- Sr8Al12SbO24I (P-43m, No. 215): DD-r2SCANH with spin-orbit coupling calculated band gap 3.37 eV
- NiPt (R-3m): r²SCAN formation energy -0.11 eV per atom [observed: NiPt (P4/mmm): formation enthalpy = -19 kJ/mol (298 K, calorimetry)]
- AgIn26As26I (R3m, No. 160): PBEsol net magnetic moment 0.00 μB per atom
- LaY2Al5O12 (I4_1/acd, No. 142): HSE06 calculated band gap 5.90 eV
- YBiO3 (R-3): a fit to the RPA's screening (on r2SCAN's bands) inverse range of the screening 1.30 Å⁻¹
- Mg2VB5 (Cmcm, No. 63): r²SCAN density 3.46 g/cm³, energy above competing phases 117 meV/atom, cohesive energy 5.16 eV/atom, states at Fermi level 0.23 per eV per atom
- LuCuI4 (Pc): HSE06 net magnetic moment 0.00 μB per atom
- Mn5Ir4B24 (P2/m, No. 10): r²SCAN bulk modulus 275 GPa
- Sm2Mg2NiCuBi4 (Pmm2, No. 25), (001) surface plane: r²SCAN (remark: on the MgBi side of (001), next to Bi and Mg) barrier to splitting gaseous H2 in r2SCAN 1.32 eV, transition-state energy for splitting H2 in r2SCAN 1.32 eV
- V3Ni2Si (Fd-3m, No. 227), (110) surface plane: r²SCAN surface energy 2.47 J/m²
- ZrCu2Zn (Fm-3m, No. 225), (111) surface plane: r²SCAN surface energy 1.94 J/m²
- Y12Si24N43 (Cmm2, No. 35): HSE06 calculated band gap with spin-orbit coupling 1.40 eV
- Sc2Co3Al (P6_3/mmc, No. 194): r²SCAN formation energy -0.38 eV per atom
- PbHfO3 (R3c): r2SCAN+rVV10 density 10.27 g/cm³, energy above competing phases 11 meV/atom, cohesive energy 6.48 eV/atom
- La5Ge3 (P6_3/mcm, No. 193), face: (0 0 1): r2SCAN, with faces that a learned potential relaxed and DFT didn't formation energy of a 5 nm particle, from slabs that a learned potential relaxed and DFT didn't -0.562 eV per atom
- Ti2Mo2SnC3 (P63/mmc): r²SCAN density 7.48 g/cm³, energy above competing phases 57 meV/atom, cohesive energy 6.36 eV/atom, states at Fermi level 0.53 per eV per atom